Calculated properties

crystal & space group & functional & remark & cell volume per atom [Å^3/atom] & measured \\
\hline
triclinic ordered FeSi$_{4}$As$_{1.5}$P$_{2.5}$ & P1 & DFT-HSE06 & - & 16.5 & - \\
monoclinic MoCrAs$_{4}$ & Cm & DFT-r2SCAN & - & 16.1 & - \\
Tl2MnCl2Br4 & I4/mmm & DFT-HSE06 & - & 30.1 & - \\
calcite LuBO3 & R-3c & PET-OMat-S (machine-learned potential) & - & 11.3 & volume = 11.31 Å³/atom (diffraction) \\
tetragonal ordered ZnSn$_{0.5}$Ge$_{0.5}$As$_{2}$ & I$\bar{4}$ & PET-MAD-S 1.6 (machine-learned potential) & - & 23.9 & - \\
hexagonal Pt$_{2}$B & P6$_{3}$/mmc & DFT-r2SCAN & - & 12.8 & - \\
triclinic OsHBr$_{4}$Cl$_{2}$ & P$\bar{1}$ & r2SCAN+D3(BJ) & - & 25.9 & - \\
monoclinic Ag$_{2}$Al & P2$_{1}$/m & EAM (force field) & doubtful: it relaxed to a cell whose proportions differ from the given one's by over 8% & 16.9 & - \\
tetragonal Hf$_{3}$Se & I$\bar{4}$ & MACE-MPA-0 (machine-learned potential) & - & 20.2 & - \\
cubic ordered Ca$_{2}$Zn$_{0.25}$Cd$_{0.75}$Si & Pm$\bar{3}$m & DFT-r2SCAN & - & 24.6 & - \\
monoclinic InAl$_{2}$As$_{3}$ & Cm & GFN1-xTB (tight binding) & - & 22.8 & - \\
monoclinic zirconium trisulfide (ZrS$_{3}$) & P2$_{1}$/m & HSE06+D3 & - & 21.1 & - \\
hexagonal Mg$_{3}$Y$_{3}$Au$_{2}$Ag & P$\bar{6}$2m & MACE-MPA-0 (machine-learned potential) & - & 23.4 & - \\
orthorhombic Sc$_{4}$CSe$_{2}$S & Cmmm & DFT (LDA) & - & 17.0 & - \\
cubic W$_{6}$PdIr & Pm$\bar{3}$ & DFT-HSE06 & - & 15.5 & - \\
orthorhombic CsRb$_{3}$OBr$_{2}$ & Immm & MACE-MPA-0 (machine-learned potential) & - & 39.5 & - \\
orthorhombic SrCa$_{2}$Te$_{3}$ & Immm & SevenNet-0 (machine-learned potential) & - & 34.5 & - \\
monoclinic PtSeTe & P2$_{1}$/m & DFT-PBEsol & - & 22.1 & - \\
orthorhombic CaV$_{2}$O$_{5}$ & Cmcm & CHGNet 0.3.0 (machine-learned potential) & - & 15.1 & - \\
monoclinic ZrPt$_{2}$S$_{2}$Se$_{4}$ & Cm & rVV10 & - & 22.5 & - \\
Cu2ZnSnSeTe3 & Cm & r2SCAN+D3(BJ)-ATM & - & 26.8 & - \\
orthorhombic BeCu$_{2}$GeSe$_{4}$ & Amm2 & PET-OMAD-S (machine-learned potential) & - & 20.0 & - \\
orthorhombic HfNbZr$_{2}$Ti$_{4}$As$_{4}$ & Amm2 & DFT-r2SCAN & - & 17.2 & - \\
triclinic ordered PtSn$_{0.25}$Ge$_{0.75}$Se & P1 & DFT-r2SCAN & - & 19.2 & - \\
Zr3Ni4BiAsSb2 & I222 & DFT-PBEsol & - & 19.4 & - \\
rhombohedral RhCo$_{2}$Al$_{4}$ & R$\bar{3}$m & PET-OMat-S (machine-learned potential) & - & 13.6 & - \\
Cu3AgSn2S4Se2 & P1 & DFT-r2SCAN & - & 22.1 & - \\
KTlLiRhF6 & F-43m & DFT-PBEsol & - & 13.4 & - \\
monoclinic silicon carbide (SiC) & Cm & DFT-PBEsol & - & 10.8 & SiC (R3m): volume = 10.36 Å³/atom (diffraction) \\
trigonal NiPt & P3m1 & DFT-r2SCAN & - & 13.4 & - \\
orthorhombic ordered Mg$_{0.25}$Zn$_{0.5}$Cd$_{0.25}$O & Pmmm & DFT-PBEsol & - & 10.5 & - \\
Mo10 Ta4 Ti1 W1 & #65 & DFT-HSE06 & - & 16.0 & - \\